Mo2Co3Pd3 [Pmmm, #47] was studied in MACE-MPA-0 (machine-learned potential), where its volume equals 13.5 Å³ per atom. Mg4CrZn9 [C2/m, #12] was studied in DFT (PBE), where its magnetic moment equals 0.00 μB per atom. As measured, GaSe (P63/mmc) has a volume of 24.13 Å³/atom (diffraction). Within DFT-LDA, gallium selenide (GaSe) [C2/m, #12] (remark: doubtful: it relaxed to a cell whose proportions differ from the given one's by over 8%) is found to have a volume of 23.0 Å³ per atom. In the lab, Ga3AlN4 (alloy, P63mc) shows a band gap of 3.95 eV (film, 106 nm, 300 K, spectroscopic ellipsometry). Ga3AlN4 [P3m1, #156] (uniaxial strain ε = -0.8% along [0001]) was studied in PBE0@PBE, where its theoretical smallest direct gap equals 4.392 eV. Measurements on GaAs (F-43m) find a shear modulus of 46.6 GPa and a Young's modulus of 117 GPa. WZ gallium arsenide was studied in GFN1-xTB (tight binding), where its shear modulus (Hill average) equals 29.79 GPa, its Young's modulus (Hill average) equals 75.82 GPa, its elastic constant C11 equals 98.42 GPa, its elastic constant C12 equals 38.01 GPa, its elastic constant C13 equals 27.56 GPa and its elastic constant C33 equals 117.5 GPa. Within DFT (PBEsol), MoVS2Se2 [P-6m2] is found to have a theoretical band gap of 0.00 eV. Within DFT (PBE), BaPt5 [P6/mmm, #191] (-0.75% biaxial strain parallel to (0001)) is found to have a volume of 19.6 Å³ per atom. Within DFT (PBE), KGe2Br5 [I4/mcm, #140] (using the KSn2Br5 cell parameters) is found to have a theoretical band gap of 2.17 eV. CdZn7S6Te2 [P3m1, #156] (+1.5% biaxial strain parallel to (11-20)) was studied in DFT (PBEsol), where its strain normal to the (11-20) plane equals -1.262 %. Sc2GaAlO6 [P-6m2, #187] (-3.6% biaxial strain parallel to (0001)) was studied in SevenNet-l3i5 (machine-learned potential), where its energy relative to the unstrained cell equals 30.45 meV/atom and its mean in-plane stress, positive in tension equals -13.45 GPa. Within SevenNet-0 (machine-learned potential), SnGe7 [P3m1, #156] (+1.5% biaxial strain parallel to (0001)) is found to have a volume of 25.7 Å³ per atom. Within PBE+U, Na3Li5CrO6 [P63cm, #185] is found to have a formation energy of -1.95 eV per atom. Zn4GeSi3N8 [P-4, #81] was studied in DFT-LDA, where its electron effective mass equals 0.31 electron masses. Within DFT (PBEsol), CaIn [Pm-3m, #221] is found to have a bulk modulus of 38 GPa. MnFe2PdB2 [Cmm2, #35] (+1% biaxial strain parallel to (100)) was studied in DFT (PBEsol), where its volume equals 9.6 Å³ per atom. When RuSi (P213) is measured, the band gap is 0.26 eV (electrical transport). Within rSCAN, FeSi-type ruthenium monosilicide [P213, #198] is found to have a theoretical smallest direct gap of 0.393 eV.